## Sb (Fm-3m)
r2SCAN+D4 results
average volume per atom: 26.7 Å^3/atom
lab value: volume = 24.49 Å³/atom (diffraction)

## SnGeTe2 (Pmn2_1), +0.8% (010) biaxial strain
rVV10 results
strain energy: 0.874 meV/atom
direction-averaged in-plane stress σip (positive for tension): 0.548 GPa

## Ti (Fm-3m)
CHGNet 0.3.0 (machine-learned potential) results
bulk elastic modulus: 84 GPa
lab value: Ti (P63/mmc): bulk modulus = 108 GPa (polycrystal, 293 K)

## Ta2O5 (Pmm2)
DFT (PBE) results
mh* (harmonic average over directions): 1.852 m0

## Sr2NbTiO6 (P4/mmm)
DFT (r2SCAN) results
average volume per atom: 12.6 Å^3/atom

## Ti4NbN5 (C2/m), +2.25% biaxial strain in the (100) plane, other dimensions held
PET-OMAD-S (machine-learned potential) results
strain energy: 17.55 meV/atom
direction-averaged in-plane stress σip (positive for tension): 12.46 GPa

## ScNbO4 (Cmmm)
DFT (r2SCAN) results
distance from niobium to the furthest atom in its first coordination sphere: 2.021 angstrom

## Zn3InAlO6 (R3m), uniaxial strain ∥ [0001]: +1%
HSE06+D3(BJ) results
theoretical direct gap Eg,dir: 3.045 eV

## Ba2ZrNbO6 (P4/mmm)
SevenNet-0 (machine-learned potential) results
lowest zone-center optical phonon frequency (negative if imaginary): 72.65 cm-1

## HfMoTi2O8 (Cmm2)
DFT (PBEsol) results
density ρ: 6.226 g/cm³
average nearest-neighbor distance: 1.974 angstrom
unit-cell edge length a: 6.578 angstrom
lattice constant b: 6.658 angstrom
unit-cell parameter c: 6.067 angstrom
mean Mo-site bond distance (CN = 6): 1.996 angstrom

## SnSi3 (P-4m2)
MACE-MPA-0 (machine-learned potential) results
bulk elastic modulus: 74 GPa

## PbSiCl6 (P312)
PBEsol+D3 results
elastic constant C44: 1.42 GPa

## In3GaN4 (Pm)
mBJ results
theoretical energy band gap: 1.12 eV

## AlBP2, sheet
PBEsol+SOC results
VBM depth below vacuum: 5.31 eV

## Mg2ZrSiO6 (R3)
hybrid DFT (HSE06) results
theoretical direct gap Eg,dir: 6.398 eV

## zinc blende ZnSe, -0.5% (001) biaxial strain
DFT (PBEsol) results
strain energy: 0.335 meV/atom
direction-averaged in-plane stress σip (positive for tension): -0.399 GPa

## Ru2Si3 (Pbcn), sheared by +1.8% between the [001] and [100] axes
DFT (PBEsol) results
theoretical direct gap Eg,dir: 0.528 eV
lab value: unstrained Ru2Si3 (orthorhombic, Pbcn): band gap = 1.08 eV (single crystal, from intrinsic conduction, high-temperature resistivity)

## TiSn2S3Se3 (P3m1), -0.8% (0001) biaxial strain
r2SCAN+D3(BJ) results
average volume per atom: 23.0 Å^3/atom

## GaAlInP3 (P3m1), ordering with P3m1 symmetry, 50% of pairs unlike
DFT (r2SCAN) results
relative energy taking the P3m1 atomic ordering with 33% unlike-species pairs as zero: -8.692 meV/atom

## NbSSe, two-dimensional (2D) nanosheet, under an in-plane biaxial strain of +1%
DFT (PBE) results
density of states within about 0.2 eV of the Fermi energy: 0.961 states/eV per atom
strain energy: 2.604 meV/atom
mean in-plane 2D stress (positive = tensile): 1.266 N/m

## MgZnGeSe4 (C2/m)
DFT (PBE) results
density of states within about 0.4 eV of the Fermi energy: 0.255 states/eV per atom

## ZnS (P63/mmc)
r2SCAN+D3(BJ) results
theoretical energy band gap: 0.81 eV
lab value: ZnS (phase not stated): band gap = 3.68 eV (300 K)

## TaMnB4 (R3m), +2% (0001) biaxial strain
MACE-MPA-0 (machine-learned potential) results
average volume per atom: 9.1 Å^3/atom

## In5GaAs6 (P-4m2), at 1 GPa
MACE-MPA-0 (machine-learned potential) results
remark: without LO-TO splitting
highest phonon wavenumber at q = 0 (without LO–TO splitting): 231 cm-1

## Hg2AsF (R3m)
PET-MAD-S 1.6 (machine-learned potential) results
lowest zone-center optical phonon frequency (negative if imaginary): 15.52 cm-1

## B2 MnNi (Pm-3m)
DFT (PBE) results
remark: not the ground state
average volume per atom: 12.1 Å^3/atom
lab value: volume = 13.23 Å³/atom (diffraction)

## HfTiSi2O8 (I-4m2), with the lattice vectors of HfZrSi2O8
DFT (PBE) results
theoretical direct gap Eg,dir: 2.344 eV

## SiSn (R3m)
GFN1-xTB (tight binding) results
average volume per atom: 27.3 Å^3/atom

## PtPdSi2 (Pmn21)
SevenNet-0 (machine-learned potential) results
average volume per atom: 15.2 Å^3/atom

## RuCo2PdSi8 (P4/mmm)
DFT (PBE) results
unit-cell edge length a: 3.803 angstrom
unit-cell parameter c: 11.78 angstrom
density ρ: 5.362 g/cm³
average nearest-neighbor distance: 2.345 angstrom

## GaBP2 (P3m1)
DFT (PBEsol) results
enthalpy of formation: -0.15 eV per atom

## monoclinic AlNbO4, sheared by +5.4% between the [001] and [010] axes
GW (G0W0 from PBE) results
theoretical direct gap Eg,dir: 5.990 eV